Calculated properties

When L12 AgPt3 (Pm-3m) is calculated with DFT (PBE), the DOS near E<sub>F</sub> (about ±0.2 eV) is 0.943 states/eV per atom, the isotropic shear modulus μ (Hill approximation) is 62.88 GPa, the Hill Young's modulus E<sub>H</sub> is 171.0 GPa, the single-crystal elastic constant C11 is 259.7 GPa, the single-crystal elastic constant C12 is 175.5 GPa and the single-crystal elastic constant C44 is 82.31 GPa.

When Td-tungsten(IV) telluride is calculated with r2SCAN+rVV10 (remark: doubtful: it includes the strain energy of another functional's geometry), the formation energy from the elements is -0.09 eV atom⁻¹. Experimentally, it has a formation enthalpy of -38 kJ/mol (single crystal, 298.15 K, fluorine combustion calorimetry).

When bismuth(III) chloride (Pm-3m) (biaxially strained by -1% in the (001) plane) is calculated with DFT (PBEsol), the wavenumber of the lowest-lying optical phonon at the Brillouin zone centre (negative if imaginary) is -35.10 cm-1.

When In<sub>2</sub>TlAlSb<sub>4</sub> (P-4m2) is calculated with DFT (PBEsol) (remark: doubtful: it includes the strain energy of another functional's geometry), the formation energy from the elements is -0.01 eV atom⁻¹.

We ran DFT (PBE) on MgHgZn<sub>2</sub>S<sub>4</sub> (P3m1) (P3m1 ordering, 30% unlike pairs) and found that its calculated band gap is 0.87 eV.

We ran DFT (PBE) on ZrSi<sub>5</sub>N<sub>8</sub> (R-3m) and found that its K<sub>0</sub> is 239 GPa.

We ran WC on SnSi<sub>2</sub>O<sub>6</sub> (C2) (under 6 GPa pressure) and found that its volume is 11.7 Å³ per atom.

When ordered Ge<sub>0.5</sub>Si<sub>0.5</sub>O<sub>2</sub> (P2<sub>1</sub>) is calculated with DFT (PBE), the length of lattice vector a is 5.079 Å, the cell length b is 5.116 Å, the unit cell dimension c is 7.144 Å, the density ρ is 2.947 g/cm3 and the β (conventional cell) is 90.27 °.

When TaNbN (P4/nmm) is calculated with DFT (PBEsol), the volume is 12.9 Å³ per atom.

We ran DFT (PBEsol) on HfVN<sub>2</sub> (P-6m2) and found that its formation energy from the elements is -1.35 eV atom⁻¹.

We ran RPBE on Fe<sub>2</sub>CoNiB<sub>2</sub> (Fmm2) (+2.25% (001) biaxial strain, out-of-plane dimension fixed) and found that its total magnetic moment per atom is 0.80 μ_B/atom.

We ran LAK on ordered Ge<sub>0.5</sub>Si<sub>2.5</sub>N<sub>4</sub> (Pm) (biaxially strained by +2.4% in the (010) plane) (remark: doubtful) and found that its harmonic mean of the directional hole effective masses is 6.293 m0.

We ran HSE06 hybrid DFT on a nanosheet of ordered Sn<sub>0.5</sub>Ge<sub>0.5</sub>S<sub>2</sub> and found that its IP is 7.16 eV.

When Nb4Zn3Al6Si3 (Pmm2) is calculated with PET-OMat-S (machine-learned potential), the formation energy from the elements is -0.33 eV atom⁻¹.

When La<sub>2</sub>In (P6<sub>3</sub>/mmc) is calculated with r2SCAN meta-GGA, the length of lattice vector a is 5.638 Å, the unit cell dimension c is 7.163 Å, the density ρ is 6.614 g/cm3, the nearest-neighbor distance averaged over all atoms is 3.364 Å, the minimum first-shell distance around In is 3.255 Å and the distance from indium to the furthest atom in its first coordination sphere is 3.715 Å. Experimentally, it has a = 5.636, c = 7.065 Å (powder).

We ran DFT (PBE) on ZrPtGe (F-43m) and found that its m<sub>e</sub>* is 1.13 m0.